compound & symmetry & case & theory & remark & result & measured \\
\hline
HfSiCSn & Pmm2 & - & DFT (PBE) & - & volume 18.5 Å³ per atom & - \\
Sb$_{2}$V$_{2}$P$_{3}$Cl$_{3}$ & Pmm2 & - & AM05 & - & volume 22.0 Å³ per atom & - \\
CsCl-type ThP & - & - & r2SCAN meta-GGA & - & density 9.700 g/cm³; mean distance to the nearest neighbour 3.081 Å; lattice constant a 3.558 Å; mean distance from the P site to its 8 nearest neighbours 3.081 Å & ThP (NaCl type, Fm-3m): density = 8.81 g/cm³ (298 K, P-deficient) \\
antifluorite Mg2Sn & Fm-3m & +3% shear strain between [001] and [110] & DFT (PBE) & without LO-TO splitting & highest zone-center phonon frequency 211 cm⁻¹ & unstrained Mg2Sn (antifluorite, Fm-3m): highest zone-centre phonon = 221 cm⁻¹ (ceramic, 300 K, Raman spectroscopy) \\
Nb$_{2}$W$_{2}$Mo$_{3}$ & R3m & 10 GPa & PET-OMat-S (machine-learned potential) & - & volume 16.4 Å³ per atom & - \\
PbSnHf2O6 & P4/mmm & at 9 GPa & DFT (PBE) & - & volume 13.4 Å³ per atom & - \\
RhCo$_{3}$ & Pmm2 & under uniaxial strain of -1.5% in the [001] direction & MACE-MPA-0 (machine-learned potential) & - & volume 11.8 Å³ per atom & - \\
ScGaAl$_{2}$N$_{4}$ & Pm & - & r2SCAN meta-GGA & doubtful & hole mass (harmonic mean over directions) 1.555 m_e & - \\
CsPbBr3 & I4/mcm & - & DFT (PBEsol) & - & theoretical smallest direct gap 1.499 eV & - \\
MgOsP2 & R3m & - & DFT (PBE) & - & density of states within about 0.2 eV of the Fermi level 0.914 states/eV per atom; mean Fermi velocity 3.165 10⁵ m/s & - \\
Ca5Ga2As6 & Pbam & -2.4% biaxial strain in the (100) plane & r2SCAN meta-GGA & - & volume 23.1 Å³ per atom & unstrained Ca5Ga2As6 (Pbam): volume = 23.90 Å³/atom (diffraction) \\
HfSnS$_{4}$ & P3m1 & -1% biaxial strain parallel to (0001) & PBE+D3(BJ) & - & theoretical smallest direct gap 1.670 eV & - \\
SnGeO2 & - & sheet, +2.4% uniaxial strain along a shortest lattice vector & DFT (PBEsol) & - & ionization potential 5.43 eV & - \\
2H-MoTe$_{2}$ & P6$_{3}$/mmc & +2% biaxial strain parallel to (0001), zero out-of-plane strain & DFT-LDA & - & energy relative to the unstrained cell 10.31 meV/atom; mean in-plane stress, positive in tension 3.203 GPa & - \\
Sb$_{4}$AlP$_{2}$As$_{3}$ & I$\bar{4}$m2 & - & r2SCAN meta-GGA & - & volume 28.1 Å³ per atom & - \\
gamma-HMnO$_{2}$ & - & - & r2SCAN meta-GGA & - & net magnetic moment 0.00 μB per atom & - \\
AgHgFeF$_{6}$ & P$\bar{3}$1c & - & PBE+U & - & largest spin moment on one atom 4.410 μB & - \\
rhombohedral Sb & R$\bar{3}$m & -0.5% biaxial strain parallel to (0001) & DFT (PBEsol) & - & lowest optical phonon at the zone centre (negative if imaginary) 95.98 cm⁻¹ & - \\
fcc Au & - & - & DFT (PBE) & - & volume 17.9 Å³ per atom & volume = 16.88 Å³/atom (293 K, diffraction) \\
Ge$_{4}$SSe$_{2}$Te & Pm & - & GLLB-SC & - & hole mass (harmonic mean over directions) 0.359 m_e & - \\
Sb$_{2}$S$_{3}$ & - & freestanding sheet, uniaxially strained by +1.2% along a shortest lattice vector & DFT (PBE) & - & ionization potential 5.91 eV & - \\
WMoSe$_{2}$Te$_{2}$ & P$\bar{6}$m2 & -0.5% biaxial strain parallel to (0001) & r²SCAN+D3(BJ) & - & strain normal to the (0001) plane 0.234 % & - \\
B$_{3}$P$_{2}$N & Cmc2$_{1}$ & - & HSE06 hybrid DFT & - & theoretical band gap 1.58 eV & - \\
H$_{4}$MgZnO$_{4}$ & C2/m & under uniaxial strain of -0.75% in the [010] direction & DFT-LDA & - & energy relative to the unstrained cell 0.200 meV/atom; uniaxial stress, positive in tension -1.205 GPa & - \\